When Zr$_{15}$Ni$_{16}$Sn$_{14}$Sb$_2$ [I$\bar{4}$2m, no. 121] is calculated with r²SCAN, the volume per atom is 19.4 Å3/atom.
When the TlTiTaO$_6$ (113) surface [P2$_1$/c, no. 14] is calculated with r2SCAN+U, the specific surface energy is 1.07 J/m2.
We ran a calculation of effective masses (r2SCAN on HSE06's structure, without spin-orbit coupling) on MgBeSi$_2$N$_4$ [Pc, no. 7] and found that its VB1–VB2 splitting at the VBM is 0.05 eV.
When Na$_2$SrGeSb$_2$(PO$_4$)$_6$ [C2/c, no. 15] is calculated with PBEsol, with faces that a learned potential relaxed and DFT didn't, the formation energy of a 5 nm nanoparticle from MLIP-relaxed slabs (no DFT relaxation) is -2.051 eV/atom.
We ran r²SCAN on Pt and found that its calculated band gap E$_g$ is 0.00 eV. As measured, it has a band gap of 0 eV (a metal, no gap).
When C14 ZrAl2 [P63/mmc] is calculated with r²SCAN, the E$_{form}$ is -0.61 eV/atom. Experimentally, it has a formation enthalpy of -0.508 eV per atom (give or take 0.024, at 298 K, from a review of thermodynamic studies).
We ran r2SCAN+rVV10, against HSE06's band edges on a Pb dopant on a Bi site in Bi$_4$Sb$_3$Cl$_{21}$ [R3, no. 146] and found that its donor ionization energy is 2.47 eV, its E$_A$ − E$_V$ of the dopant is 0.71 eV and its depth of the defect's deepest level from the nearer band edge is 0.71 eV.
We ran a hybrid's calculation of manganese's light (HSE06 ΔSCF on r2SCAN+U's structure, scaled to measurement) on Ba$_2$Mg$_3$F$_{10}$ [C2/m, no. 12] and found that its emission energy E$_{em}$ of Mn²⁺ is 2.02 eV.
When Ba4Au2Sc2HfO8 [I4/mmm] is calculated with r²SCAN, the signed distance to the hull of all other phases (positive above) is 20 meV atom⁻¹.
We ran r2SCAN+rVV10 on KSi$_3$P$_3$ [Pbam, no. 55] and found that its calculated band gap E$_g$ is 1.70 eV.
When SrNiBN [P4/nmm, no. 129] is calculated with r2SCAN+rVV10, the bulk modulus K is 120 GPa.
When brownmillerite-type Sr$_2$In$_2$O$_5$ is calculated with HSE06, the calculated band gap E$_g$ is 2.31 eV.
When Sc$_2$AlSb$_3$O$_{12}$ [P2$_1$/c, no. 14] is calculated with r2SCAN+rVV10, the electron density-of-states effective mass is 0.44 mₑ, the density of states effective mass of holes m$_{dh}$ is 1.84 mₑ, the smallest splitting between the lowest and next conduction bands near the conduction band minimum is 0.63 eV, the electron effective mass in the lightest direction is 0.39 mₑ, the maximum directional electron effective mass is 0.53 mₑ and the absolute CBM offset between spin channels is 0.00 eV.
We ran r²SCAN on the (310) surface of Ni3Pt7 [C2/m] and found that its specific surface energy is 1.83 J/m2.
When the CsZn4Ga5Se12 (31-4) surface [No. 1] is calculated with r2SCAN+rVV10, the specific surface energy is 0.58 J/m2.
We ran rev-vdW-DF2 on half-Heusler ZrNiGe and found that its E$_{form}$ is -0.81 eV/atom.